Simulation summary

With DFT-HSE06, we obtain for sodium lithium magnesium selenide (NaLiMgSe2) in P3m1, trigonal (in the NaLiMgS2 lattice) a theoretical bandgap energy of 3.64 eV.
Calculations on AgGa2AsSe2 in I-4m2, tetragonal with PET-MAD-S 1.6 (machine-learned potential) yield a VRH shear modulus G of 23.50 GPa, a Young's modulus E in the Hill approximation of 61.87 GPa, an elastic stiffness c11 of 95.72 GPa, an elastic stiffness c12 of 24.03 GPa, an elastic stiffness c13 of 45.03 GPa and an elastic stiffness c33 of 86.78 GPa.
Calculations on ScGeSbTe4 in R3m, rhombohedral with rVV10 yield a ΔE_f of -0.49 eV/atom.
With DFT-r2SCAN, we obtain for CsK2Na2H5 in C2/m a ΔE_f of -0.22 eV/atom.
Calculations on LiMn2GaO4 in I-42m with DFT-PBEsol (remark: not the ground state) yield a lowest q = 0 optical phonon frequency ν_opt (minus sign if imaginary) of 130.7 1/cm.
With BEEF-vdW, we obtain for InGa2P2As in I-4m2, tetragonal (+3.6% biaxial strain parallel to (001)) (remark: doubtful: the gap is so narrow that the bands may be crossed or inverted) a theoretical bandgap energy of 0.10 eV.
With DFT-r2SCAN, we obtain for the Y-Au-Li compound Y4Au3Li in P4/mmm, tetragonal (-2.4% biaxial strain parallel to (001)) a theoretical bandgap energy of 0.00 eV.
Calculations on sodium gold oxide (Na3AuO) in Pm-3m, cubic with DFT-PBEsol (remark: without LO-TO splitting) yield a highest optical phonon frequency at Γ of 370 1/cm.
With HISS, we obtain for w-BN in P63mc, hexagonal (strained +3.38% in shear between [1-100] and [11-20]) a theoretical E_g^dir of 10.62 eV, a strain energy E_s of 9.231 meV atom⁻¹ and a σ_shear of 15.17 GPa. When BN (hexagonal (layered), P63/mmc) is measured, the smallest direct gap is 6.42 eV (film, 300 K, photocurrent excitation spectroscopy).
Calculations on MgSiO3 in C2/m (+1.6% biaxial strain in the (001) plane) with DFT-PBEsol (remark: without LO-TO splitting) yield a highest optical phonon frequency at Γ of 1017 1/cm. In the lab, unstrained MgSiO3 (R-3) shows a highest zone-centre phonon of 802 cm⁻¹ (powder, 293 K, Raman spectroscopy).
Calculations on sodium lithium telluride (NaLi3Te2) in P-4m2, tetragonal with DFT (LDA) yield an average volume per atom of 23.8 Å³ per atom.
Calculations on CaGeSe2 in Pm, monoclinic with DFT-r2SCAN yield a ΔE_f of -1.24 eV/atom.
Calculations on CuAlCOCl4 in P-1 with r²SCAN+D3(BJ) yield a cell length a of 6.702 angstrom, a b of 6.907 angstrom, a c of 8.488 angstrom, a density of 2.358 g cm⁻³, an average nearest-neighbor distance of 1.847 angstrom and a distance from copper to the closest atom in its first coordination shell of 1.801 angstrom. Measurements on CuAlCOCl4 (P-1) find a = 6.875, b = 7.009, c = 8.736 Å (single crystal, 298 K, single-crystal X-ray diffraction, on the paper's own axes).
Calculations on the Al-Ti-Rh compound Al3TiRh4 in P4/mmm, tetragonal with DFT-r2SCAN yield a cell length a of 4.248 angstrom, a c of 6.034 angstrom, a density of 8.241 g cm⁻³ and an average nearest-neighbor distance of 2.600 angstrom.
Calculations on Heusler YAg2In with LDA+U yield a near-Fermi-level density of states (DOS, window half-width ≈ 0.4 eV) of 0.353 states/eV per atom.
With DFT-PBEsol, we obtain for potassium strontium rhodium fluoride (KSrRhF6) in P312, trigonal (remark: doubtful) a conduction-band effective mass of 4.12 m₀.
Calculations on MgCdSSe in Pmm2, orthorhombic (+0.8% biaxial strain parallel to (010)) with DFT-PBEsol yield a strain energy E_s of 0.718 meV atom⁻¹ and an average in-plane normal stress (+ tensile, − compressive) of 0.657 GPa.
With DFT-PBEsol, we obtain for the Co-Au-Sn compound Co2AuSn2 in P3m1, trigonal (P = 3 GPa) an average volume per atom of 16.1 Å³ per atom.
Calculations on 1T-PdSe2 (P = 20 GPa) with HSE12s yield a lowest q = 0 optical phonon frequency ν_opt (minus sign if imaginary) of 108.7 1/cm.
With PET-MAD-S 1.6 (machine-learned potential), we obtain for the Ta-V-Mo-Ru compound TaVMoRu in P4mm, tetragonal (+0.5% biaxial strain parallel to (100)) a lowest q = 0 optical phonon frequency ν_opt (minus sign if imaginary) of 123.5 1/cm.
With DFT-HSE06, we obtain for YN in P63/mmc a theoretical bandgap energy of 1.68 eV. As measured, YN (Fm-3m) has a band gap of 1.5 eV.
Calculations on magnesium zinc telluride (MgZn2Te3) in Cmc21, orthorhombic with DFT-PBEsol yield a theoretical E_g^dir of 1.648 eV.
Calculations on SbGaF6 in R-3, rhombohedral (in the SbAlF6 lattice) with WC (remark: without LO-TO splitting) yield a highest optical phonon frequency at Γ of 553 1/cm.
With bond-order (force field), we obtain for ZnTe in P6422 (-1.2% biaxial strain in the (11-20) plane) (remark: doubtful: it relaxed to a cell whose proportions differ from the given one's by over 8%) a strain energy E_s of 2.341 meV atom⁻¹ and an average in-plane normal stress (+ tensile, − compressive) of -1.270 GPa.
Calculations on Heusler ScCu2In (-2% biaxial strain parallel to (001)) with DFT-r2SCAN yield a near-Fermi-level density of states (DOS, window half-width ≈ 0.2 eV) of 0.345 states/eV per atom, a Fermi velocity averaged over the Fermi surface of 6.143 10⁵ m/s, a strain energy E_s of 5.513 meV atom⁻¹ and an average in-plane normal stress (+ tensile, − compressive) of -2.572 GPa.
Calculations on ScGe2GaSe5 in P3m1, trigonal with rVV10 yield a near-Fermi-level density of states (DOS, window half-width ≈ 0.2 eV) of 0.381 states/eV per atom.
Calculations on Rb2PdOSe in Imm2 (+1.8% shear strain between [010] and [001]) with PET-OMat-S (machine-learned potential) (remark: without LO-TO splitting) yield a highest optical phonon frequency at Γ of 388 1/cm.
With HSE12+SOC, we obtain for Sr2Ag2PAs in P-6m2, hexagonal an average volume per atom of 24.2 Å³ per atom.
With DFT-PBEsol, we obtain for Cd2SeTe in I-42d, tetragonal (P = 0.5 GPa) a lowest q = 0 optical phonon frequency ν_opt (minus sign if imaginary) of 35.56 1/cm.
With HSE12s, we obtain for aluminum gallium telluride (AlGaTe3) in Cc, monoclinic (+1% biaxial strain parallel to (100)) an average volume per atom of 32.9 Å³ per atom.
Calculations on 3C-AlN (strained +3.6% in shear between [001] and [110]) with AM05 yield a lowest q = 0 optical phonon frequency ν_opt (minus sign if imaginary) of 638.5 1/cm.
Calculations on Nb6C3N in R3, rhombohedral with r²SCAN+SOC yield a near-Fermi-level density of states (DOS, window half-width ≈ 0.2 eV) of 0.507 states/eV per atom.